{"compound": "Pb4HgSe2Te3", "space_group": "R3m, no. 160", "method": "HSE06", "density [g/cm3]": 8.237, "mean NN distance [Å]": 3.024, "unit-cell parameter a [Å]": 4.468, "lattice parameter c [Å]": 54.93, "average of the 6 shortest interatomic distances from the Hg site [Å]": 3.045}
{"compound": "SrAl2B2O7", "space_group": "R32, no. 155", "experimental value": "a = 4.904, c = 23.935 Å (diffraction)", "method": "r2SCAN", "density [g/cm3]": 2.726, "mean NN distance [Å]": 1.548, "unit-cell parameter a [Å]": 4.910, "lattice parameter c [Å]": 24.09, "average of the 6 shortest interatomic distances from the Sr site [Å]": 2.556}